DFT results

Lu-Zn compound Lu₂Zn₁₇ (space group R-3m) by PBEsol -> lattice parameter a 8.750 Å, c-axis length 12.83 Å, crystal density 8.559 g cm⁻³, average nearest-neighbor distance ⟨d_NN⟩ 2.566 Å, Lu–neighbour distance averaged over the 19 closest atoms 3.195 Å; vs lab value: a = 8.922, c = 13.102 Å (diffraction)
ScInO₃ (scandium indium oxide) (space group R-3), (0001) facet, film thickness 4.7 Å by LDA -> surface energy γ 1.5 J/m^2
WS₂ (tungsten sulfide), 2D sheet by HSE06 -> E_vac − E_VBM 6.1 eV
Fe(001) (space group Fm-3m), film thickness 5.1 Å by PBEsol (remark: doubtful) -> average nearest-neighbor distance ⟨d_NN⟩ 2.382 Å, distance between the top and bottom atomic planes of the slab 3.316 Å, shortest interatomic distance 2.382 Å
Mg₂CdO₃ (magnesium cadmium oxide) (space group C2/m), (100) facet, film thickness 13.2 Å by PBEsol -> CBM depth below vacuum 3.1 eV
BSbO₄(110) (space group I4₁/amd), film thickness 8.9 Å by HSE06@PBE -> E_vac − E_VBM 9.5 eV
YScAs₂ (yttrium scandium arsenide) (space group P4/mmm), (110) facet, film thickness 5.6 Å by PBE (remark: doubtful: it includes the strain energy of another functional's geometry) -> surface energy γ 0.6 J/m^2
Sn₃SSeTe (space group P3m1), neutral Sn monovacancy (V_Sn) (next to 3 S and 3 Se), 24-atom cell, μ_i = μ_i(pure element) by PBEsol -> E_f 0.9 eV